Compound & Symmetry & System & Functional & Remark & Result & observed \\
\hline
LaAuS2O & P21 & - & GGA-PBEsol & - & Voigt–Reuss–Hill shear modulus 13.70 GPa; aggregate Young's modulus Y (VRH) 38.03 GPa; ω$_{max}$(Γ) of the simulation cell 503.3 cm⁻¹; Poisson's ratio (Voigt–Reuss–Hill average) 0.388; v$_L$ (polycrystal) 3.485 km/s; speed of sound (shear waves, polycrystal) 1.492 km/s & - \\
ZrAl$_2$Si (zirconium aluminum silicide) & #63 & - & PET-MAD-S 1.6 (machine-learned potential) & - & softest optical mode frequency at q = 0 (negative if unstable) 103.5 cm⁻¹ & - \\
intermetallic Sc$_3$CoNiPt & #139 & - & HISS & - & calculated energy gap 0.00 eV & - \\
MgTe (magnesium telluride) & #160 & +0.5% biaxial strain parallel to (0001) & r²SCAN & - & lattice parameter along the a axis 4.598 Å; c-axis length 33.43 Å; density ρ 3.709 g/cm^3; mean nearest-neighbour (NN) spacing 2.804 Å; minimum distance from Te to its nearest neighbors 2.804 Å; maximum distance from Te to its first-shell neighbors 2.809 Å & unstrained MgTe (wurtzite, P63mc): density = 3.85 g/cm³ \\
PbSnSSe & C2/m & - & GGA-PBEsol & - & bulk modulus K 57 GPa & - \\
Cs3TlF4 & R3m & -1% biaxial strain in the (0001) plane & TM & - & calculated energy gap 4.00 eV & - \\
ordered NaHf$_{1.5}$Zr$_{0.5}$N$_3$ & #8 & - & GGA-PBEsol & - & direction-averaged optical dielectric constant 7.793; n$_∞$ (orientational average) 2.792 & - \\
Y$_2$SSe$_2$ & #166 & lattice fixed to that of Bi$_2$SSe$_2$ & r2SCAN+D3(BJ) & - & softest optical mode frequency at q = 0 (negative if unstable) 54.28 cm⁻¹ & - \\
In$_2$GaAs$_2$Sb & #164 & [0001], [1-100] shear strain component = +1.12% & HISS+SOC & - & calculated energy gap 0.00 eV & - \\
Ir2Si & P-62m & - & r²SCAN & - & ΔE$_f$ -0.34 eV/atom & - \\
Ca$_3$TaN$_3$ (calcium tantalum nitride) & #63 & - & r²SCAN & - & density ρ 4.772 g/cm^3; mean nearest-neighbour (NN) spacing 2.158 Å; lattice parameter along the a axis 8.744 Å; lattice parameter b 10.64 Å; c-axis length 5.137 Å; ⟨d⟩ from the Ta site to its 3 NNs 1.941 Å & - \\
SrP$_3$ (strontium phosphide) & #12 & - & HSE & - & calculated lowest direct bandgap 1.525 eV & - \\
BaMoS$_4$ (barium molybdenum sulfide) & #88 & - & GGA-PBEsol & - & softest optical mode frequency at q = 0 (negative if unstable) -33.68 cm⁻¹ & - \\
intermetallic Sc$_2$ZrIn & #47 & - & GGA-PBEsol & doubtful: the average over energy may be far from the value at the Fermi level itself, and can even change the other way & DOS within ~0.2 eV of E$_F$ 1.144 states/eV per atom & - \\
intermetallic ScZrRuRh & #216 & - & LDA & - & cell volume per atom 16.1 Å³/atom & - \\
ZrCuSiP & #129 & - & r²SCAN & - & lattice parameter along the a axis 3.578 Å; c-axis length 9.508 Å; density ρ 5.833 g/cm^3; mean nearest-neighbour (NN) spacing 2.513 Å & a = 3.567, c = 9.446 Å \\
TiTaGaC & P-3m1 & - & r²SCAN & - & lattice parameter along the a axis 3.086 Å; c-axis length 13.48 Å; density ρ 9.279 g/cm^3; mean nearest-neighbour (NN) spacing 2.306 Å; minimum distance from Ta to its nearest neighbors 2.170 Å; maximum distance from Ta to its first-shell neighbors 2.170 Å & - \\
ordered Ba$_{0.5}$Ca$_{0.5}$Eu$_2$ & #123 & - & GGA-PBEsol & - & total magnetic moment per atom 5.11 Bohr magnetons per atom & - \\
Pb$_2$ScNbO$_6$ (lead scandium niobium oxide) & #123 & - & r²SCAN & - & density ρ 8.008 g/cm^3; mean nearest-neighbour (NN) spacing 2.143 Å; lattice parameter along the a axis 4.058 Å; c-axis length 8.164 Å; ⟨d⟩ from the Sc site to its 6 NNs 2.062 Å & - \\
Y2ScInN4 & Cmmm & -3% uniaxial strain along [010] & r²SCAN & - & calculated lowest direct bandgap 1.140 eV & - \\
GaTeH & #1 & - & HSE06+D3(BJ) & - & ω$_{max}$(Γ) of the simulation cell 4272 cm⁻¹ & - \\
MoSn$_2$Se$_6$ (molybdenum tin selenide) & #12 & - & HISS & - & total magnetic moment per atom 0.22 Bohr magnetons per atom & - \\
ordered Mg$_{0.25}$Hg$_{0.5}$Zn$_{0.25}$Se & #160 & +2.4% uniaxial deformation along [0001] & SevenNet-0 (machine-learned potential) & without LO-TO splitting & top zone-centre optical mode 254 cm⁻¹ & - \\
Mg4ZnS4Te & I-4 & - & HSE & - & calculated energy gap 3.69 eV & - \\